First-principles data

CdI2-type MgI2 (P-3m1) | r2SCAN0 | computed smallest direct gap 5.96 eV
rhombohedral Sb2Te3, geometry from r2SCAN plus rVV10 nonlocal correlation | HISS | computed smallest direct gap 0.56 eV
BiTlTe2 (R-3m), geometry from r2SCAN plus rVV10 nonlocal correlation | G0W0@r2SCAN | computed smallest direct gap 0.78 eV
Cu3Ba2NaS5 (C2/m), r²SCAN-relaxed geometry | an optimally tuned hybrid with spin-orbit coupling | computed smallest direct gap 2.44 eV
NdPO4 (P2_1/c) | vdW-DF2 (remark: 4f levels left out) | computed smallest direct gap 5.56 eV
zinc-blende BeS (F-43m) | HSE06+D3 | computed smallest direct gap 6.85 eV
Nd2Te3 (Pnma) | HSEsol (remark: 4f levels left out) | computed smallest direct gap 0.24 eV; vs experiment: Nd2Te3 (Th3P4 type, I-43d): band gap 0.6 eV
Cr2CdS4 thiospinel | BEEF-vdW | computed smallest direct gap 1.14 eV
AuI (P4_2/ncm) | optB88-vdW | computed smallest direct gap 1.62 eV
Ti4Sm2BaO12 (Pm) | PBE+D3 (remark: 4f levels left out) | computed smallest direct gap 2.33 eV
Ta2NiO6 (P4_2/mnm), at the r2SCAN+U geometry | r2SCAN0 | computed smallest direct gap 5.58 eV
CuBaTeF (P4/nmm), r²SCAN-relaxed geometry | HSE06 with spin-orbit coupling | computed smallest direct gap 1.72 eV; vs experiment: band gap 2.3 eV (P4/nmm, 298 K, bulk)
WNiO4 (P2/c) | HSE06+D3 (remark: D3 may have made this false) | computed smallest direct gap 4.16 eV; vs experiment: WNiO4 (P2/c): smallest direct gap 3.0 eV (nanostructure, UV-Vis-NIR absorbance)
Al14Ca12O33 (I-4), r²SCAN-relaxed geometry | G0W0@PBE | computed smallest direct gap 3.88 eV; vs experiment: Al14Ca12O33 (C12A7 cage structure, I-43d): optical gap 5.0 eV (approximate value)
Na2Zn3Se4O12 (C2/c), r²SCAN-relaxed geometry | r2SCAN0 | computed smallest direct gap 6.24 eV
Bi4Pb7Se13 (C2/m), geometry from r2SCAN plus rVV10 nonlocal correlation | GLLB-SC | computed smallest direct gap 1.18 eV; vs experiment: band gap 0.23 eV (diffuse reflectance)
Na2Ta4O11 (R-3c), on the r2SCAN structure | an optimally tuned hybrid with spin-orbit coupling | computed smallest direct gap 5.74 eV; vs experiment: smallest direct gap 4.5 eV (powder, UV-vis diffuse reflectance)
tetragonal Ru2Ge3 | PBE0 | computed smallest direct gap 1.41 eV; vs experiment: band gap 0.34 eV (tetragonal (high-temperature), high-temperature phase, from resistivity, resistivity vs temperature)
VLaO4 (P2_1/c), r²SCAN-relaxed geometry | HSE06 | computed smallest direct gap 5.25 eV
InF3 (R-3c), r²SCAN-relaxed geometry | QSGW | computed smallest direct gap 10.75 eV; vs experiment: band gap 8.2 eV
MnBaO3 (P6_3mc) | HSE06 | computed smallest direct gap 3.97 eV
In2BP3O12 (P6_3/m), r²SCAN-relaxed geometry | CAM-B3LYP | computed smallest direct gap 9.31 eV
HgTlCl3 (Pnma), geometry from r2SCAN plus rVV10 nonlocal correlation | TASK | computed smallest direct gap 3.43 eV; vs experiment: band gap 2.74 eV (single crystal, 292 K, optical absorption edge)
yttrium iron garnet (Fe5Y3O12) | BEEF-vdW | computed smallest direct gap 0.93 eV; vs experiment: band gap 3.0 eV
orthorhombic BeSiN2 | HSEsol | computed smallest direct gap 6.55 eV
Mg2GeSe4 (Pnma), on the r2SCAN structure | evGW0 | computed smallest direct gap 3.34 eV; vs experiment: band gap 2.02 eV (orthorhombic, single crystal)
Cu4O3 (I41/amd), on the r2SCAN structure | r2SCAN0 | computed smallest direct gap 3.72 eV; vs experiment: Cu4O3 (paramelaconite, I41/amd): smallest direct gap 1.37 eV (film, 300 K, UV-Vis-NIR transmission and reflectance)
Cr2CdSe4 spinel | B3LYP | computed smallest direct gap 1.95 eV; vs experiment: optical gap 1.35 eV (spinel, 190 K, optical absorption edge)
calcite-type VBO3 (R-3c), at the r2SCAN+U geometry | G0W0@r2SCAN+U | computed smallest direct gap 2.46 eV
Cs2Hg3I8 (Cm), on the r2SCAN+rVV10 structure | QSGW with the vertex | computed smallest direct gap 3.55 eV
anatase (TiO2) | HSE06 | computed smallest direct gap 4.03 eV; vs experiment: smallest direct gap 3.5 eV (anatase)
Cr2SiO4 (Fddd) | revPBE | computed smallest direct gap 1.75 eV